DFT results

* rhombohedral In₂Ga₂P₃As (No. 160): PBEsol (remark: doubtful: the gap is so narrow that the bands may be inverted) hole mass (harmonic mean over directions) 0.091 m_e
* SnZnTe₂, 2D slab, +3% equibiaxial in-plane strain: HSE06@PBE (remark: doubtful) ionization potential 5.88 eV
* cubic ScN (No. 216), at the lattice parameters of GaN: PBE (remark: without LO-TO splitting) highest zone-center phonon 662 cm-1 [experiment: ScN (Fm-3m): highest zone-centre phonon = 340.7 cm⁻¹ (film, spectroscopic ellipsometry)]
* orthorhombic ordered Sn₀.₂₅Si₀.₂₅Ge₀.₅ (No. 42), (001)-plane biaxial strain: +3%: PBEsol lattice constant a 4.251 Å, lattice constant b 10.18 Å, lattice constant c 9.995 Å, density 4.484 g/cm³, mean distance to the nearest neighbour 2.480 Å, shortest distance from Si to its first shell of neighbours 2.444 Å
* rhombohedral ordered RuGe₀.₂₅Si₀.₇₅ (No. 146), uniaxial strain ∥ [0001]: +4.5%: PBEsol0 (remark: doubtful: the step to a band edge, which was taken from another method's bands, may not hold here) calculated smallest direct gap 1.308 eV
* Sc2AlN3 (Immm), -0.5% biaxial strain in the (001) plane: MS2 (remark: doubtful) electron effective mass 0.33 m_e
* cubic perovskite CaSnO₃: LDA formation energy -2.40 eV/atom
* Li2AsCl (P-6m2): PBE density of states within about 0.2 eV of the Fermi level 0.093 states/eV per atom
* hexagonal AlP (No. 187): PBE density 2.848 g/cm³, mean distance to the nearest neighbour 2.567 Å, lattice constant a 3.570 Å, lattice constant c 3.061 Å, shortest distance from Al to another atom 2.567 Å [experiment: AlP (zincblende, F-43m): density = 2.38 g/cm³]
* W2Mo2Se7Te (Pm), -2% biaxial strain in the (001) plane: PBE+D3(BJ) volume 19.7 Å³/atom
* R8 Si (No. 148): LDA volume 17.4 Å³/atom [experiment: Si (Fd-3m): volume = 20.02 Å³/atom (298 K, diffraction)]
* trigonal ZnGePAs (No. 156): PBE+D3 volume 21.7 Å³/atom
* tetragonal EuCo₂As₂ (No. 139): PW91 calculated band gap 0.00 eV
* tetragonal ordered Sn₀.₂Si₀.₈C (No. 82): MACE-MPA-0 (machine-learned potential) elastic constant C44 179.8 GPa, Poisson's ratio (Hill average) 0.213, Vickers hardness (empirical estimate) 20.23 GPa, longitudinal speed of sound in a polycrystal 9.364 km/s, transverse speed of sound in a polycrystal 5.651 km/s, elastic Debye temperature 823.6 K
* rock-salt NbC (No. 225): PBE (remark: without LO-TO splitting) highest zone-center phonon 517 cm-1 [experiment: zone-centre TO phonon = 17 THz (zone-centre optical mode, TO and LO not distinguished)]
* ordered Ta₂Se₀.₅Te₀.₅, 2D slab, in-plane uniaxial ε = +2.25%, ⊥ shortest lattice translation, other dimensions kept constant: PBE mean distance to the nearest neighbour 2.825 Å, height between the outermost atoms 7.447 Å, shortest distance from Se to its first shell of neighbours 2.731 Å, longest distance from Se to its first shell of neighbours 2.825 Å